DFT results

According to rev-vdW-DF2, Nb2Te (P4/nmm, #129) has an E_form of -0.27 eV per atom. Experimentally, C (diamond, Fd-3m) has a formation enthalpy of 1.895 kJ/mol (298 K). At the r2SCAN+rVV10 level, rhombohedral C60 polymer (C) (R-3m) shows an E_form of 0.44 eV per atom. Experiment gives InSiTe3 (P-3) a thermal conductivity of 0.75 W/(m K) (polycrystal, 95% dense, 295 K, laser flash). At the r2SCAN+rVV10 level, InSiTe3 (R-3, #148) (temperature: 300) shows a lattice contribution to the thermal conductivity at 300 K, maximized over direction (Boltzmann equation, r2SCAN functional) of 2.37 W/m·K, a direction-averaged phonon thermal conductivity of the isotopically pure crystal at 300 K from the Boltzmann transport equation with r2SCAN of 1.87 W/m·K, a four-phonon contribution to the total scattering rate of heat-carrying phonons at 300 K (BTE, r2SCAN) of 6.2 %, a mean free path above which phonons carry half of the heat at 300 K (Boltzmann transport, r²SCAN) of 39.3 nm, an aa component of the lattice thermal conductivity tensor at 300 K (BTE with r2SCAN force constants) of 2.37 W/m·K and a lattice thermal cond. κ_latt ∥ b (T = 300 K, r2SCAN, Boltzmann eq.) of 2.37 W/m·K. Experimentally, AlLuO3 (Pnma) has a thermal conductivity of 11 W/(m K) (perovskite, single crystal, undoped, approximate literature average). At the Boltzmann equation in the hybrid HSE06 level, AlLuO3 (Pnma, #62) shows a HSE06 BTE fraction of phonon thermal conductivity arising from intermode tunneling at 300 K of 4.92 %, a HSE06 Boltzmann-transport lattice thermal conductivity anisotropy (highest/lowest direction) at 300 K of 1.13, a lowest directional lattice thermal conductivity at 300 K from the Boltzmann transport equation with HSE06 of 9.79 W/m·K, a mean relative phonon linewidth at 300 K (BTE, HSE06) of 1.45 % and an average lattice thermal conductivity at 300 K (HSE06) of 10.6 W/m·K. According to r2SCAN meta-GGA, SnAl3Ca2 (Cm, #8) has a hyperbolic window width ΔE of 0.00 eV, a C* (CIE L*C*h) of 5, a L* of 79, an a* (CIE 1976 L*a*b*) of -1, a yellowness (b*) of -5 and a minimum principal-axis plasma energy ħω_p,min of 3.46 eV. According to DFT (PBEsol), CuYSb2 (P4/nmm, #129) has a total magnetic moment per atom of 0.00 μ_B/atom. According to r2SCAN meta-GGA, PaCaF6 (P321, #150) has a ρ of 6.26 g/cm^3, an energy above the lowest-energy combination of other phases of 40 meV/atom and a cohesion energy of 5.85 eV per atom. According to r2SCAN+rVV10, Pb2B2O5 (P1, #1) has an E_form of -2.08 eV per atom. According to r2SCAN, from the optical spectrum, InLa2Ge2 (P4/mbm, #127) has a plasma frequency of the conduction electrons of 3.13 eV. At the phonons alone in PBEsol, at 300 K, with spin-orbit coupling level, PtTa (P4/mmm, #123) shows an intrinsic (phonon-limited) resistivity ρ_e-ph at T = 300 K with spin-orbit coupling (SOC) of 11.10 μΩ cm and an electron λ_mfp (300 K, with SOC) of 8.5 nm. According to the Boltzmann equation for a metal (r2SCAN, scaled by Ziman's formula, with PBEsol's spin-orbit correction), Hf3ScN4 (Pm-3m, #221) has a r2SCAN Ziman electron-phonon resistivity at 77 K, SOC-corrected where applicable of 1.40 μΩ cm. According to Meep, on PBEsol, Ta2HfN (P4/nmm, #129) (gap: HSE06, wavelength: 365, period: 100, width: 30, height: 150) has an extinction ratio of the wire grid at 365 nm of 23.0 dB and a TM transmittance of the wire-grid polarizer at 365 nm of 65 %.